Formation energy: theory against experiment

melanothallite (Cu2OCl2): calculated: r2SCAN+rVV10 -0.795 eV/atom; r2SCAN meta-GGA -0.756 eV/atom; GGA-PBEsol -0.56 eV/atom | experiment: -90 kcal/mol, or -0.781 eV/atom (formation enthalpy, single crystal, 298 K); -384.65 kJ/mol, or -0.79733 eV/atom (formation enthalpy, 298 K); -384.6 kJ/mol, or -0.7973 eV/atom (formation enthalpy, 298 K)
Tl6SI4 (P4/mnc): calculated: HSE06 hybrid DFT -0.658 eV/atom; GGA-PBE -0.597 eV/atom; r2SCAN meta-GGA -0.686 eV/atom | experiment: -595.1 kJ/mol, or -0.5607 eV/atom (formation enthalpy, 298 K, EMF); -595 kJ/mol, or -0.561 eV per atom (formation enthalpy, at 298 K, by electromotive force measurements)
rhombohedral VI3 (R-3): calculated: r2SCAN+rVV10 -0.694 eV/atom | experiment: -280.33 kJ/mol, or -0.72636 eV/atom (formation enthalpy, hexagonal, 298 K); -67 kcal/mol, or -0.726 eV/atom (formation enthalpy, BiI3 type, 298 K)
Y3Pd4 (R-3): calculated: PET-OMat-S (machine-learned potential) -0.924 eV/atom; GGA-PBEsol -0.901 eV/atom; r2SCAN meta-GGA -0.934 eV/atom | experiment: -650 kJ/mol, or -0.962 eV per atom (formation enthalpy, give or take 0.038, by direct-synthesis calorimetry); -649.6 kJ/mol, or -0.9618 eV/atom (formation enthalpy, powder, direct synthesis calorimetry at 1473 K)
double perovskite Ca3WO6: calculated: HSE06 hybrid DFT -2.846 eV/atom; r2SCAN meta-GGA -3.059 eV/atom; GGA-PBE -2.812 eV/atom | experiment: -2933 kJ/mol, or -3.0399 eV/atom (formation enthalpy, 298 K); -2930 kJ/mol, or -3.04 eV/atom (formation enthalpy, 298 K, thermochemical tables); -2930.5 kJ/mol, or -3.0372 eV/atom (formation enthalpy, 298 K)
Al2SiO5 (Pnnm): calculated: GGA-PBEsol -3.052 eV/atom; r2SCAN meta-GGA -3.205 eV/atom; HSE06 hybrid DFT -3.073 eV/atom | experiment: -2589.9 kJ/mol, or -3.3553 eV/atom (formation enthalpy, andalusite, 298.15 K)
arsenolite (As4O6) (Fd-3m): calculated: r2SCAN+rVV10 -1.292 eV/atom; r2SCAN+D4 -1.283 eV/atom; r2SCAN meta-GGA -1.262 eV/atom | experiment: -1313.9 kJ/mol, or -1.3618 eV/atom (formation enthalpy, cubic, 298 K); -314 kcal/mol, or -1.36 eV/atom (formation enthalpy, octahedral, 298 K); -1313.9 kJ/mol, or -1.3618 eV/atom (formation enthalpy, octahedral, 298 K)
beta-AuSe: calculated: r2SCAN meta-GGA -0.093 eV/atom; optB86b-vdW -0.049 eV/atom; rev-vdW-DF2 -0.059 eV/atom | experiment: -8.36 kJ/mol, or -0.0433 eV per atom (formation enthalpy, with 3–5% of the gold replaced by silver, at 298 K, by solid-state galvanic cells); -7.9 kJ/mol, or -0.0409 eV/atom (formation enthalpy, monoclinic, 298 K); -1.9 kcal/mol, or -0.0412 eV/atom (formation enthalpy, α, 298 K); -8.361 kJ/mol, or -0.04333 eV/atom (formation enthalpy, powder, 298.15 K, EMF of solid-state galvanic cells)
gamma-Fe2SiO4 (Fd-3m): calculated: DFT-LDA -1.973 eV/atom; HSE06 hybrid DFT -2.145 eV/atom; GGA-PBE -1.674 eV/atom | experiment: -351.9 kcal/mol, or -2.18 eV/atom (formation enthalpy, spinel); -1471.5 kJ/mol, or -2.1787 eV/atom (formation enthalpy, γ, spinel, 298 K, evaluated from phase equilibrium and calorimetric data); -350 kcal/mol, or -2.17 eV/atom (formation enthalpy, spinel, 298 K)
Na3Sb (P63/mmc): calculated: HSE06+D3 -0.539 eV/atom | experiment: -219.5 kJ/mol, or -0.5687 eV/atom (formation enthalpy, 298 K); -200 kJ/mol, or -0.52 eV/atom (formation enthalpy); -47.2 kcal/mol, or -0.512 eV/atom (formation enthalpy, Na3Bi type, 298 K); -197.5 kJ/mol, or -0.5117 eV/atom (formation enthalpy, 298 K)
antifluorite Li2S: calculated: DFT-LDA -1.465 eV/atom; PBE0 -1.471 eV/atom; GGA-PBEsol -1.358 eV/atom | experiment: -441.4 kJ/mol, or -1.525 eV/atom (formation enthalpy, 298.15 K); -446.9 kJ/mol, or -1.544 eV/atom (formation enthalpy, cubic, 298 K); -446.6 kJ/mol, or -1.543 eV/atom (formation enthalpy, 298 K)
alpha-HgS (P3121): calculated: r2SCAN meta-GGA -0.24 eV/atom | experiment: -13.9 kcal/mol, or -0.301 eV/atom (formation enthalpy, cinnabar, red form); -58.2 kJ/mol, or -0.302 eV/atom (formation enthalpy, 298 K, red form); -13.9 kcal/mol, or -0.3014 eV/atom (formation enthalpy, cinnabar (red)); -58.6 kJ/mol, or -0.304 eV/atom (formation enthalpy, red, 298 K)
orthorhombic CsClO4: calculated: r2SCAN meta-GGA -0.752 eV/atom | experiment: -437.2 kJ/mol, or -0.7552 eV/atom (formation enthalpy, rhomb, 298 K); -443.1 kJ/mol, or -0.7654 eV/atom (formation enthalpy, 298.15 K, evaluated thermochemical table); -434.4 kJ/mol, or -0.7504 eV/atom (formation enthalpy, H0_2, 298.15 K)
tolbachite (CuCl2): calculated: PBE0 -0.74 eV/atom; GGA-PBEsol -0.558 eV/atom; DFT-LDA -0.733 eV/atom | experiment: -220.1 kJ/mol, or -0.7604 eV/atom (formation enthalpy, 298 K); -51.6 kcal/mol, or -0.746 eV/atom (formation enthalpy, 298 K); -220 kJ/mol, or -0.76 eV/atom (formation enthalpy, 298 K)
Mg(NO3)2 (Pa-3): calculated: PBE0 -0.871 eV/atom; GGA-PBEsol -1.014 eV/atom; HSE06 hybrid DFT -0.872 eV/atom | experiment: -188.97 kcal/mol, or -0.9105 eV/atom (formation enthalpy, 298 K); -188.7 kcal/mol, or -0.9092 eV/atom (formation enthalpy, 298 K); -188.72 kcal/mol, or -0.9093 eV/atom (formation enthalpy, 298 K)
B2 LuIr: calculated: r2SCAN meta-GGA -1.013 eV/atom; GGA-PBE -0.889 eV/atom; DFT-LDA -0.917 eV/atom | experiment: -171 kJ/mol, or -0.886 eV/atom (formation enthalpy, 298 K, high temperature calorimetry)